At the PBE+D3 level, skutterudite LaOs4Sb12 shows an energy of formation of -0.21 eV per atom.

At the r2SCAN0 level, Cs2Ba3(P2O7)2 (P212121, No. 19) shows an energy of formation of -2.90 eV per atom.

As measured, SrCN2 (phase not stated) has a formation enthalpy of -72.5 kcal/mol (298 K). According to SCAN, beta-SrCN2 (R-3m, No. 166) has an energy of formation of -0.97 eV per atom.

In experiments on ScAg (Pm-3m), the formation enthalpy is -52.5 kJ/mol. At the MACE-MPA-0 (a learned potential that was trained on PBE), at its own relaxed structure and not DFT's level, B2 ScAg (Pm-3m, No. 221) shows an energy of formation of -0.29 eV per atom.

At the RPBE level, SbSBr (Pnma, No. 62) (remark: it relaxed far from the starting structure) shows an energy of formation of -0.44 eV per atom.

According to DFT (r2SCAN), EuOs4Sb12 (Im-3) has an energy of formation of -0.21 eV per atom.

Experiment gives YN (Fm-3m) a formation enthalpy of -71.5 kcal/mol, or -1.55 eV/atom (fcc, 298 K). According to vdW-DF2, rock-salt YN (Fm-3m) has an energy of formation of -1.85 eV per atom.

According to RPBE, Pb4V2O4(Se2O5)(SeO3)4 (Fdd2, No. 43) (remark: it relaxed far from the starting structure) has an energy of formation of -1.15 eV per atom.

According to r2SCAN, corrected for spin-orbit coupling, zero-dimensional perovskite Cs4PbBr6 (R-3c) has an energy of formation of -1.78 eV per atom.

At the BEEF-vdW level, Ru2TiGe (Fm-3m) shows an energy of formation of -0.69 eV per atom.

According to optB86b-vdW, BaIrO3 (Pm-3m) has an energy of formation of -1.70 eV per atom.

In the lab, TiO2 (I41/amd) shows a formation enthalpy of -939.7 kJ/mol (anatase, 298 K). According to RPBE, anatase TiO2 (I41/amd, No. 141) has an energy of formation of -2.88 eV per atom.

Experiment gives YAg2 (I4/mmm) a formation enthalpy of -79.8 kJ/mol (high-temperature direct synthesis calorimetry). At the DFT (r2SCAN) level, YAg2 (I4/mmm, No. 139) shows an energy of formation of -0.32 eV per atom.

Experiment gives ScIr2 (Fd-3m) a formation enthalpy of -0.687 eV per atom (by direct synthesis calorimetry). According to r2SCANh, C15 ScIr2 (Fd-3m) has an energy of formation of -0.84 eV per atom.

At the vdW-DF2 level, KCu3S2 (C2/m) (remark: it relaxed far from the starting structure) shows an energy of formation of -0.57 eV per atom.

In the lab, GdRh2 (Fd-3m) shows a formation enthalpy of -196 kJ/mol (give or take 0.017, by direct synthesis calorimetry). At the BEEF-vdW, with its ensemble's spread level, GdRh2 (Fd-3m, No. 227) shows an energy of formation of -0.72 eV per atom.

At the hybrid DFT (HSE06) level, defect stannite HgIn2Te4 shows an energy of formation of -0.42 eV per atom.

As measured, EuO (Fm-3m) has a formation enthalpy of -607.1 kJ/mol, or -3.146 eV/atom (powder, 298 K, solution microcalorimetry in HCl). At the HSE06+D3 level, EuO (Fm-3m) shows an energy of formation of -2.94 eV per atom.

At the r2SCAN+D4 level, Ba2YCu4O8 (Cmmm, No. 65) shows an energy of formation of -1.92 eV per atom.

At the optB86b-vdW level, Tl3TaS4 (I-43m, No. 217) shows an energy of formation of -0.71 eV per atom.

At the DFT-PBEsol level, CsB3O5 (P212121) shows an energy of formation of -2.48 eV per atom.

In the lab, HoPO4 (I41/amd) shows a formation enthalpy of -1972 kJ/mol (powder, 298.15 K, oxide-melt solution calorimetry). At the optB88-vdW level, HoPO4 (I41/amd) shows an energy of formation of -3.25 eV per atom.

Experimentally, RuO2 (P42/mnm) has a formation enthalpy of -305.1 kJ/mol (298 K, Kubaschewski thermochemical tables). According to HSEsol, modified-fluorite RuO2 has an energy of formation of -1.04 eV per atom.

Measurements on PtAl (P213) find a formation enthalpy of -47.95 kcal/mol (298 K). According to optB88-vdW, B20 PtAl has an energy of formation of -1.06 eV per atom.